According to DFT (PBEsol), CoCu (P63/mmc) (+1% biaxial strain in the (0001) plane) has a unit-cell parameter a of 2.488 angstrom, a cell parameter along the c axis of 8.287 angstrom, a density of 9.160 g/cc, a mean nearest-neighbour (NN) spacing of 2.488 angstrom, a shortest bond length from Cu to its first coordination sphere of 2.488 angstrom and a longest Cu bond length in the first coordination shell of 2.521 angstrom. According to DFT (PBEsol), RbKMg₂F₆ (rubidium potassium magnesium fluoride) (P4/mmm) (-2.4% biaxial strain in the (001) plane, other dimensions held) has a mean nearest-neighbour (NN) spacing of 2.134 angstrom, a shortest bond length from K to its first coordination sphere of 2.774 angstrom and a longest K bond length in the first coordination shell of 2.778 angstrom. According to DFT (PBEsol), GeN₄Si₂ (Pm) (+2.4% biaxial strain in the (001) plane, other dimensions held) has a reciprocal of the direction-averaged inverse hole effective mass of 1.116 m_0, an energy relative to the unstrained structure of 19.64 meV atom⁻¹ and an average in-plane stress (tensile positive) of 11.52 GPa. According to rev-vdW-DF2, P₂Se₅ (Fdd2) has a volume per atom of 28 Å^3/atom. Experiment gives P2Se5 (P21/c) a volume of 26.97 Å³/atom (295 K, diffraction).